Experiment gives Pt (Fm-3m) a volume of 15.08 Å³/atom (diffraction). According to GFN1-xTB (tight binding), fcc Pt has a V/N of 17 Å³/atom.
According to HSE06+D3, SbN₉ in R-3 (at 0.5 GPa) has a V/N of 15 Å³/atom.